{"compound": "monoclinic CrWN2", "space_group": "Cm, no. 8", "method": "HSE06", "largest single-site spin moment (m_max) [Bohr magnetons]": 3.188}
{"compound": "trigonal NaCrSe2", "space_group": "P-3m1, no. 164", "system": "at 1.5 GPa", "method": "r2SCAN", "largest single-site spin moment (m_max) [Bohr magnetons]": 3.061, "orbital magnetic moment μ_L of the most magnetic species [Bohr magnetons]": 0.004, "measured": "NaCrSe2 (R-3m) at ambient pressure: ordered moment = 2.36 μB (for Cr, powder neutron diffraction)"}
{"compound": "rhombohedral MnCN2", "space_group": "R-3m, no. 166", "method": "r2SCAN", "largest single-site spin moment (m_max) [Bohr magnetons]": 4.437}
{"compound": "rhombohedral Mg2MoInO6", "space_group": "R3, no. 146", "system": "+2% biaxial strain in the (0001) plane, other dimensions held", "method": "PBEsol+U", "largest single-site spin moment (m_max) [Bohr magnetons]": 1.062}
{"compound": "triclinic CuTaVO6", "space_group": "P-1, no. 2", "system": "P-1 order with 67% unlike pairs", "method": "PBEsol", "remark": "not the ground state", "largest single-site spin moment (m_max) [Bohr magnetons]": 0.569, "energy relative to the P1 ordering [meV per atom]": -6.712}
{"compound": "orthorhombic FeGeO3", "space_group": "Cmcm, no. 63", "method": "HSE06", "largest single-site spin moment (m_max) [Bohr magnetons]": 3.687}
{"compound": "trigonal Pb2MnO3", "space_group": "P-3m1, no. 164", "system": "on the lattice of Ba2MnO3", "method": "r2SCAN", "largest single-site spin moment (m_max) [Bohr magnetons]": 4.566}
{"compound": "monoclinic Co2IrMoO8", "space_group": "C2/m, no. 12", "method": "r2SCAN", "largest single-site spin moment (m_max) [Bohr magnetons]": 2.710}
{"compound": "monoclinic Sr2CuP2O8", "space_group": "C2/m, no. 12", "method": "PBEsol0", "largest single-site spin moment (m_max) [Bohr magnetons]": 0.740, "median of the energy distribution of optical transitions [eV]": 15.35}
{"compound": "trigonal Cs2ReF6", "space_group": "P-3m1, no. 164", "system": "+1.5% biaxial strain in the (0001) plane", "method": "HSE06", "largest single-site spin moment (m_max) [Bohr magnetons]": 1.557}
{"compound": "monoclinic K6Fe2O5", "space_group": "Cm, no. 8", "system": "-0.8% uniaxial strain along [001]", "method": "r2SCAN", "largest single-site spin moment (m_max) [Bohr magnetons]": 3.447, "elastic strain energy [meV per atom]": 0.201, "applied uniaxial stress (σ > 0 for tension) [GPa]": -0.272}
{"compound": "tetragonal O", "space_group": "P42/mnm, no. 136", "method": "TASK", "largest single-site spin moment (m_max) [Bohr magnetons]": 0.842}
{"compound": "Rb2ReCl6", "space_group": "Fm-3m", "method": "SCAN", "largest single-site spin moment (m_max) [Bohr magnetons]": 2.255}
{"compound": "tetragonal FePd4", "space_group": "I4/m, no. 87", "system": "spins parallel", "method": "PBEsol", "largest single-site spin moment (m_max) [Bohr magnetons]": 3.229, "electronic density of states near the Fermi level (within about 0.4 eV) [states/eV per atom]": 1.069, "spin polarization near the Fermi level [%]": -32.94}
{"compound": "hexagonal CsGdO2", "space_group": "P63/mmc, no. 194", "system": "+1.5% biaxial strain in the (0001) plane", "method": "HSE06", "largest single-site spin moment (m_max) [Bohr magnetons]": 6.845}
{"compound": "Mg2MnCl6", "space_group": "C2/m", "system": "spins ferromagnetic", "method": "r2SCAN+rVV10", "largest single-site spin moment (m_max) [Bohr magnetons]": 4.521}
{"compound": "tetragonal Cs2MoF5", "space_group": "P4/mmm, no. 123", "method": "CAM-B3LYP", "largest single-site spin moment (m_max) [Bohr magnetons]": 2.568}
{"compound": "Lu4Sc2RhO12", "space_group": "P1", "method": "r2SCAN+rVV10", "largest single-site spin moment (m_max) [Bohr magnetons]": 1.351}
{"compound": "NiAg2Mn2O6", "space_group": "R3", "system": "at 2 GPa", "method": "PBEsol", "largest single-site spin moment (m_max) [Bohr magnetons]": 2.667}
{"compound": "RbVBr3", "space_group": "P63/mmc", "system": "+1.5% uniaxial strain along [1-100]", "method": "PBEsol0", "largest single-site spin moment (m_max) [Bohr magnetons]": 2.668, "measured": "unstrained RbVBr3 (hexagonal, P63/mmc): ordered moment = 1.5 μB (for V, extrapolated to 0 K)"}
{"compound": "NiWO4", "space_group": "P2/c", "method": "HSE06", "largest single-site spin moment (m_max) [Bohr magnetons]": 1.730, "measured": "ordered moment = 2.25 μB (single crystal, for Ni, single-crystal neutron diffraction)"}
{"compound": "monoclinic CaMnCl4", "space_group": "P2/m, no. 10", "method": "r2SCAN", "largest single-site spin moment (m_max) [Bohr magnetons]": 4.540}
{"compound": "monoclinic CaCoF5", "space_group": "C2/m, no. 12", "method": "HSE06", "largest single-site spin moment (m_max) [Bohr magnetons]": 3.303}
{"compound": "CdMoF6", "space_group": "R-3", "method": "LDA", "largest single-site spin moment (m_max) [Bohr magnetons]": 1.584}
{"compound": "rhombohedral Na2MnTeO6", "space_group": "R3, no. 146", "system": "spins alternating (10-10) planes", "method": "r2SCAN", "largest single-site spin moment (m_max) [Bohr magnetons]": 2.821, "E − E_FM (FM-initialized reference) [meV per Mn atom]": -1.77}
{"compound": "K2NaUCl6", "space_group": "Fm-3m", "method": "PBEsol", "largest single-site spin moment (m_max) [Bohr magnetons]": 2.610}
{"compound": "RbCrSe2O8", "space_group": "P-3", "system": "on the lattice of RbCrS2O8", "method": "TASK", "largest single-site spin moment (m_max) [Bohr magnetons]": 3.021}
{"compound": "tetragonal perovskite SrRuO3", "space_group": "I4/mcm, no. 140", "method": "HSE06", "largest single-site spin moment (m_max) [Bohr magnetons]": 1.439, "measured": "SrRuO3 (Pnma): ordered moment = 1.4 μB (for Ru, neutron powder diffraction)"}
{"compound": "LaIrSbO6", "space_group": "P312", "method": "HSE12s", "largest single-site spin moment (m_max) [Bohr magnetons]": 0.802}
{"compound": "tetragonal Ba2FeTaO6", "space_group": "P4/mmm, no. 123", "system": "+1.6% biaxial strain in the (001) plane", "method": "HSE06", "remark": "not the ground state", "largest single-site spin moment (m_max) [Bohr magnetons]": 4.241}
{"compound": "monoclinic HfVO4", "space_group": "C2/m, no. 12", "method": "MS2", "largest single-site spin moment (m_max) [Bohr magnetons]": 0.992}
{"compound": "C6H14Cl4CoAs2", "space_group": "P21/c", "method": "SCAN+rVV10", "largest single-site spin moment (m_max) [Bohr magnetons]": 2.573}